Calculated properties

half-Heusler MnNiSb (#216); DFT-PBEsol; lattice parameter along the a axis 5.817 Å [observed: a = 5.903 Å (C1b half-Heusler)]
EuPO4 (P21/c); AM05; spin contribution to the Eu magnetic moment 6.07 Bohr magnetons
SrFe2As2 (#139); HSEsol; calculated E_g^dir 0.52 eV
Pb4V2O4(Se2O5)(SeO3)4 (#43); DFT-PBEsol; atomic volume 15.1 A^3/atom [observed: volume 15.07 Å³/atom (296 K, diffraction)]
YAg2 (#139); HSEsol; lattice parameter along the a axis 3.687 Å; c-axis lattice parameter 9.134 Å [observed: a = 3.701, c = 9.201 Å (MoSi2 type)]
Rb2CO3 (#14); HSEsol; atomic volume 17.8 A^3/atom [observed: volume 17.98 Å³/atom (diffraction)]
scheelite LiYF4; rVV10; formation energy -3.93 eV per atom
CsCl-type LuPd (Pm-3m); vdW-DF-cx; formation energy -0.92 eV per atom
Li2In2GeS6 (Cc); vdW-DF-cx; lattice parameter along the a axis 12.173 Å; b lattice parameter 7.084 Å; c-axis lattice parameter 12.147 Å; interaxial angle β 110.34 degrees [observed: a = 12.165, b = 7.084, c = 12.131 Å (single crystal, 296 K, single-crystal diffraction, on the paper's own axes)]
Ba3InS4Cl (#140); optB88-vdW; lattice parameter along the a axis 8.360 Å; c-axis lattice parameter 14.495 Å [observed: a = 8.361, c = 14.381 Å (296 K, diffraction)]
1T-PtS2; B3LYP (remark: it relaxed far from the starting structure); atomic volume 34.8 A^3/atom [observed: volume 18.26 Å³/atom (diffraction)]
Ir3Ge7-type Mo3Sb7; rev-vdW-DF2; lattice parameter along the a axis 9.629 Å [observed: a = 9.591 Å (Ir3Ge7 type)]
cubic CaZrO3 (Pm-3m); r2SCANh; atomic volume 13.8 A^3/atom [observed: volume 12.99 Å³/atom (diffraction)]
rock-salt HfC (Fm-3m); PET-OMATPES (a learned potential that was trained on r2SCAN), at its own relaxed structure and not DFT's; formation energy -1.12 eV per atom [observed: formation enthalpy -1.08 eV/atom (NaCl-type)]
cubic SrF2 (#225), structure from r2SCAN relaxation; r2SCAN0; calculated energy gap 10.15 eV
hexagonal ReB2; DFT-r2SCAN; c66 258 GPa [observed: C66 241 GPa (hexagonal ReB2 type, 295 K, resonant ultrasound spectroscopy)]
demicheleite-(Cl) (BiSCl) (Pnma); DFT-HSE06 (remark: it relaxed far from the starting structure); atomic volume 28.9 A^3/atom [observed: volume 25.33 Å³/atom (diffraction)]
GdScS3 (#62); PBE+D3; calculated E_g^dir 1.24 eV [observed: band gap 2.1 eV (optical band gap)]
rocksalt BaO; B3LYP; calculated E_g^dir 3.87 eV [observed: smallest direct gap 3.98 eV (NaCl type, single crystal, 2 K, direct gap at X point)]
Dy2O3 (#206); vdW-DF3-opt2; atomic volume 14.9 A^3/atom [observed: volume 15.01 Å³/atom (diffraction)]
Mn3Ta2O8 (I41/a); rVV10; atomic volume 12.2 A^3/atom [observed: volume 11.81 Å³/atom (100 K, diffraction)]
Na2SO3 (P-3); DFT (LDA); lattice parameter along the a axis 5.361 Å; c-axis lattice parameter 5.910 Å [observed: a = 5.459, c = 6.179 Å (single crystal, X-ray diffraction)]
beta-Ti3Au; rVV10; lattice parameter along the a axis 5.129 Å [observed: a = 5.096 Å (A15, X-ray diffraction)]
chalcopyrite CuGaS2, structure from r2SCAN relaxation; AFQMC (remark: in a supercell of 8 atoms, carried to the infinite crystal by the RPA); atomic volume 18.6 A^3/atom [observed: volume 18.72 Å³/atom (diffraction)]